Calculated properties

We ran MACE-MPA-0 (machine-learned potential) on Zr3In in No. 194 (remark: without LO-TO splitting) and found that its highest phonon wavenumber at q = 0 (without LO–TO splitting) is 141 cm^-1. When Y4PbPTe2 in No. 74 is calculated with BEEF-vdW, the cell volume per atom is 29 Å^3/atom. We ran r²SCAN on Bi2Si3O9 in P63/m (at 4 GPa) and found that its hole effective mass (harmonic mean over directions) is 1.518 m0. When TaNb9 in No. 123 is calculated with LDA+SOC, the density of electronic states g(E) within roughly 0.2 eV on either side of the Fermi level is 1.608 states/eV per atom. We ran r²SCAN on Au3Bi in No. 139 and found that its E_f is 0.1 eV atom⁻¹. We ran HSE06 on CaCdPH in No. 186 (+1% biaxial strain parallel to (0001)) and found that its computed lowest direct bandgap is 2.143 eV, its hole effective mass (harmonic mean over directions) is 0.761 m0, its E_strain is 1.252 meV per atom and its mean in-plane stress σ_∥ (positive = tensile) is 1.149 GPa. When LaSc2Si4 in No. 71 (-1% biaxial strain parallel to (001)) is calculated with vdW-DF-C09, the density of electronic states g(E) within roughly 0.2 eV on either side of the Fermi level is 0.437 states/eV per atom. When CuZnAs in No. 186 is calculated with PET-OMat-S (machine-learned potential), the elastic stiffness c44 is 13.46 GPa, the VRH Poisson's ratio is 0.339, the polycrystalline P-wave velocity is 4.108 km/s, the v_t (polycrystal) is 2.027 km/s and the θ_D from elastic constants is 256.2 K. When Mo2CrRuN4 in No. 164 is calculated with PBEsol, the density of electronic states g(E) within roughly 0.2 eV on either side of the Fermi level is 0.684 states/eV per atom. Experimentally, unstrained Sr2TiO4 (I4/mmm) has a volume of 13.58 Å³/atom (diffraction). When Ruddlesden-Popper strontium orthotitanate (+4.5% strain applied along the [110] axis) is calculated with rigid-ion Morse (force field), the cell volume per atom is 14 Å^3/atom. When Ca2Ni6SiC in No. 166 is calculated with MACE-MPA-0 (machine-learned potential), the cell volume per atom is 14 Å^3/atom. When TiRuNi3Al3 in No. 38 is calculated with LDA, the density of electronic states g(E) within roughly 0.2 eV on either side of the Fermi level is 0.618 states/eV per atom. We ran HSE06 on Fe4MnPdPt4Ni2 in No. 99 and found that its computed VBM–CBM gap is 0.0 eV. We ran r²SCAN on NaVS2 in No. 160 (+1% strain applied along the [11-20] axis) (remark: not the ground state) and found that its spin polarisation of the electronic states near the Fermi level is 100 %. We ran PBEsol+SOC on YCuO3 in No. 221 (same cell size and shape as LaCuO3) and found that its density of electronic states g(E) within roughly 0.2 eV on either side of the Fermi level is 0.219 states/eV per atom. When La2Fe2O3S2 in I4/mmm (no spin) is calculated with PBEsol, the cell volume per atom is 14 Å^3/atom.